crystal & space group & case & experiment & theory & result \\
\hline
cubic AlP (1 1 0) surface & - & thickness t = 15.6 Å & bulk AlP (F-43m): smallest direct gap 3.62 eV & r2SCAN+rVV10 & calculated direct band gap 1.940 eV \\
N1 Zr1 & I4/mmm, tetragonal & - & N1 Zr1 (Fm-3m): volume 11.99 Å³/atom (diffraction) & PET-OMAD-S (machine-learned potential) & cell volume per atom 11.8 A^3/atom \\
Br1 Ca1 Cl1 (1 1 0) surface & P2/m, monoclinic & thickness t = 10.6 Å & - & DFT (PBEsol) & calculated direct band gap 4.524 eV \\
Al1 As2 Ga1 & P3m1, trigonal & neutral Al vacancy (site 2 of 3), 48-atom supercell, elemental reference states & - & DFT (PBEsol) & formation enthalpy 3.64 eV \\